First-principles data

We ran sX-LDA on BaPb4Te5 [Immm] and found that its calculated electronic band gap is 1.43 eV.
When orthorhombic BaScAuTe$_3$ (barium scandium gold telluride) [Cmcm] (-2.4% isotropic strain within the (001) plane) is calculated with HSE06 hybrid DFT, the calculated electronic band gap is 0.87 eV.
When cubic intermetallic WRhCoCu [F$\bar{4}$3m] (constrained to the NbRhCoCu lattice) is calculated with HSE06 hybrid DFT, the calculated electronic band gap is 0.00 eV.
When rhombohedral KMoBr$_6$ (potassium molybdenum bromide) [R$\bar{3}$m] is calculated with PBEsol+SOC, the calculated electronic band gap is 0.00 eV.
We ran HSE06 hybrid DFT on orthorhombic intermetallic AuPbBi [Fddd] and found that its calculated electronic band gap is 0.00 eV.
When alpha-nitrogen (N) (under 2 GPa pressure) is calculated with HSE06+D3, the calculated electronic band gap is 9.11 eV. When N2 (Pa-3) is measured, the optical gap is 8.5 eV (film, 6 K, VUV absorption).
We ran r²SCANh on rhombohedral RaMoF$_6$ (radium molybdenum fluoride) [R$\bar{3}$m] (+2% biaxial (11$\bar{2}$0) strain at constant perpendicular cell length) and found that its calculated electronic band gap is 1.67 eV.
We ran TASK on B2 rhodium aluminide (+2% biaxial (110) strain at constant perpendicular cell length) and found that its calculated electronic band gap is 0.00 eV.
We ran PBEsol0 on orthorhombic InAl$_3$P$_3$N [Pmm2] and found that its calculated electronic band gap is 2.32 eV.
We ran HSE06+D3(BJ) on Sr2Al2Te5 [P-3m1] and found that its calculated electronic band gap is 0.88 eV.
When trigonal SrAg$_2$C$_2$O$_6$ [P$\bar{3}$] is calculated with HSE06 hybrid DFT, the calculated electronic band gap is 4.03 eV.
When rhombohedral intermetallic Sc$_4$PdAu$_2$Ga [R$\bar{3}$m] is calculated with HSE12s, the calculated electronic band gap is 0.00 eV.
We ran GW (G0W0@r²SCAN) on triclinic C$_7$H$_{10}$O$_5$ [P1] and found that its calculated electronic band gap is 8.53 eV.
When orthorhombic intermetallic Nb$_{15}$Co [Cmmm] (under uniaxial strain of +1.6% in the [010] direction) is calculated with HSE06 hybrid DFT, the calculated electronic band gap is 0.00 eV.
We ran DFT-LDA on AgCu [P4/mmm] and found that its calculated electronic band gap is 0.00 eV.
We ran rev-vdW-DF2 on GaB3N4 [Imm2] and found that its calculated electronic band gap is 1.47 eV.
When tetragonal intermetallic WCu$_8$ [I4/mmm] is calculated with r2SCAN meta-GGA, the calculated electronic band gap is 0.00 eV.
We ran rSCAN on monoclinic ruthenium tetroxide [C2/c] (+2% isotropic strain within the (001) plane) and found that its calculated electronic band gap is 2.93 eV.
When rhombohedral LaZnPO [R$\bar{3}$m] is calculated with mBEEF, the calculated electronic band gap is 1.58 eV. Experiment gives LaZnPO (phase not stated) an optical gap of 1.7 eV (direct allowed; weak absorption tail below 3 eV, assigned with bulk data and calculations, optical absorption).
We ran DFT-LDA on monoclinic FePdSe$_4$ (iron palladium selenide) [C2/m] (magnetic configuration: parallel) and found that its calculated electronic band gap is 0.00 eV.
When rhombohedral Mg$_4$HgS$_5$ (magnesium mercury sulfide) [R$\bar{3}$m] is calculated with HSE06 hybrid DFT, the calculated electronic band gap is 1.77 eV.
When tetragonal Ba$_4$Hf$_3$S$_{10}$ (barium hafnium sulfide) [I4/mmm] (strained +1.2% in shear between [100] and [001]) is calculated with DFT (PBEsol), the calculated electronic band gap is 0.57 eV.
We ran r2SCAN meta-GGA on orthorhombic iridium diboride [Pmmn] (under 10 GPa pressure) and found that its calculated electronic band gap is 0.00 eV.
We ran r²SCAN0 on tetragonal MgCu$_2$SiSe$_4$ [I$\bar{4}$2m] and found that its calculated electronic band gap is 3.04 eV.